Simulation summary

PBEsol predicts that RbCN (R3m) has a V/N of 21.0 Å³/atom.

PBEsol predicts that copper zinc silicon sulfide (Pmn2$_{1}$) (-0.75% strain applied along the [001] axis) has a median energy of optical transitions of 5.395 eV, an energy relative to the unstrained structure of 0.501 meV/atom and a uniaxial stress (+ tensile, − compressive) of -1.125 GPa.

MACE-MPA-0 (machine-learned potential) predicts that Co4Pd4Ni (I4/mmm) has a C44 of 109.2 GPa, a VRH Poisson's ratio of 0.304, a polycrystalline longitudinal sound velocity of 5.253 km s⁻¹, a transverse acoustic velocity v$_{T}$ in polycrystalline form of 2.786 km s⁻¹ and a Debye temperature from elastic wave velocities of 392.7 K.

PET-OMAD-S (machine-learned potential) gives CaY3In8 (R3m) a C44 of 32.85 GPa, a VRH Poisson's ratio of 0.269, a polycrystalline longitudinal sound velocity of 3.839 km s⁻¹, a transverse acoustic velocity v$_{T}$ in polycrystalline form of 2.159 km s⁻¹ and a Debye temperature from elastic wave velocities of 245.8 K.

optB88-vdW gives AuRhS$_{2}$ (P2/c) a V/N of 19.1 Å³/atom.

rev-vdW-DF2 gives InGaS$_{3}$ (Cmc2$_{1}$) (-1% strain applied along the [001] axis) a harmonic mean of the directional hole effective masses of 0.771 m_e, an energy relative to the unstrained structure of 0.817 meV/atom and a uniaxial stress (+ tensile, − compressive) of -1.055 GPa.

PBEsol gives GaAl$_{3}$N$_{4}$ (R3m) a C33 of 428.5 GPa, a C44 of 99.08 GPa, a VRH Poisson's ratio of 0.257, a calculated Vickers hardness (empirical relation) of 17.43 GPa, a polycrystalline longitudinal sound velocity of 9.381 km s⁻¹ and a transverse acoustic velocity v$_{T}$ in polycrystalline form of 5.366 km s⁻¹.

r2SCAN+rVV10 predicts that SnIn$_{4}$Te$_{7}$ (P$\bar{3}$m1) (at the lattice parameters of SnSb$_{4}$Te$_{7}$) has a nearest-neighbor distance averaged over all atoms of 2.970 Å and an average distance from the In site to its 6 nearest neighbors of 3.046 Å.

r2SCAN predicts that cerium disilicide (I4$_{1}$/amd) (remark: doubtful: the result may have an error that comes from the set-up or the analysis) has a density of electronic states g(E) within roughly 0.4 eV on either side of the Fermi level of 1.622 states/eV per atom.

vdW-DF-cx gives KCO2H (Cmcm) a formation enthalpy of -1.45 eV per atom. When it is measured, the formation enthalpy is -679.7 kJ/mol (298.15 K, critically evaluated thermochemical data).

HSE06 predicts that Co4Pd5PtNi2 (P1) (P1 order with 35% unlike pairs) (remark: doubtful: the cells may be in different spin or electronic states, so their differences needn't come from the stated change) has a total magnetic moment per atom of 1.04 μB/atom.

rVV10 gives C$_{10}$H$_{10}$Br$_{4}$N$_{2}$Zn (P2$_{1}$/c) a m$_{e}$* of 3.93 m_e.